DFT results

rock-salt PaC | r²SCAN | magnetic moment per atom: 0.00 Bohr magnetons per atom
ZnGa5ZrN7 in P21, (203)-oriented surface | r²SCAN | surface energy per unit area: 1.76 J m⁻²
Ca3C3Se in P-6m2, (11-22)-oriented surface | r²SCAN | ionisation energy: 2.84 eV
CdPdSn2O6 in Cmmm, gap: HSE06, wavelength: 589, thickness: 500 | r2SCAN+rVV10 with independent particles and HSE06's gap | spread in the absorption edge across light polarizations: 0.15 eV | optical absorption coefficient α at 589 nm: 0.00 per μm | maximum theoretical power conversion efficiency (PCE) of a solar absorber layer 500 nm thick: 1.9 % | electronic contribution to the relative permittivity at the independent-particle level: 4.53
Ce2MgZr5N10 in Cm, (001) surface | r²SCAN (remark: may be polar) | surface energy per unit area: 1.41 J m⁻²
Pr2O2Te in I4/mmm | HSE06 (remark: 4f levels left out) | calculated minimum direct band gap: 2.96 eV | calculated Eg^SOC: 2.24 eV [experiment: optical gap = 2.6 eV (roughly, at an unstated temperature, from a diffuse-reflectance Tauc plot, on a powder)]
Ta2MoSn in P4/nmm | r²SCAN | magnetic moment per atom: 0.00 Bohr magnetons per atom
Ni3P2 in I4/mmm | r²SCAN | magnetic moment per atom: 0.00 Bohr magnetons per atom
ordered K0.25Na1.75BaMgP2O8 in P1 | r²SCAN | formation energy per atom: -2.79 eV atom⁻¹
Fe2PdAu in Pmma | r²SCAN | magnetic moment per atom: 1.59 Bohr magnetons per atom
Ag7BeCdIn23As16Se16 in P-42m | HSEsol | formation energy per atom: -0.43 eV atom⁻¹
Cs3AgTe in Pnma | HSE06 | calculated Eg: 2.09 eV